| compound | symmetry | case | lab value | theory | remark | ΔH_f [eV/atom] |
|---|---|---|---|---|---|---|
| Au3AlGa2Se6 | C2/m | - | - | WC | doubtful: it includes the strain energy of another functional's geometry | -0.3 |
| MgPdAgIn | F-43m | - | - | GGA-PBEsol | - | -0.4 |
| Zr6C2B | P-31m | - | - | rMS-RPBEl | - | -0.6 |
| ordered Mg0.25Cd0.75S | P-43m | - | - | LDA | - | -0.9 |
| ordered InAs0.5P0.5 | Cm | - | - | GGA-PBEsol | - | -0.2 |
| Ca2GeSi | Amm2 | - | - | GGA-PBEsol | - | -0.6 |
| Mg2BeZn3Te6 | P3m1 | - | - | LDA | doubtful: it includes the strain energy of another functional's geometry | -0.5 |
| MnPtNi4 | Cmmm | - | - | HSE | - | -0.3 |
| β-gallium selenide | P63/mmc | started as P63/mmc | GaSe (P-6m2): formation enthalpy -159 kJ/mol, or -0.824 eV/atom (298 K) | HSE06+D3(BJ) | doubtful: it includes the strain energy of another functional's geometry | -0.7 |
| BaMgAu2Sn | I-4m2 | - | - | optB86b-vdW | - | -0.7 |
| In2GaPSb2 | I-4m2 | - | - | r²SCAN | - | -0.2 |
| Mg3Sc2Ru | P4/mmm | - | - | PET-OMat-S (machine-learned potential) | - | -0.3 |
| Al4NAs2Sb | I-4 | - | - | vdW-DF-cx | doubtful: it includes the strain energy of another functional's geometry | -0.5 |
| LaYSbC2 | I4mm | - | - | HSE | doubtful: it includes the strain energy of another functional's geometry | 0.4 |
| Y3TaN4 | Cmmm | - | - | PET-OMAD-S (machine-learned potential) | - | -1.7 |
| Nb3Ag2 | I4/mmm | - | - | MACE-MPA-0 (machine-learned potential) | - | 0.1 |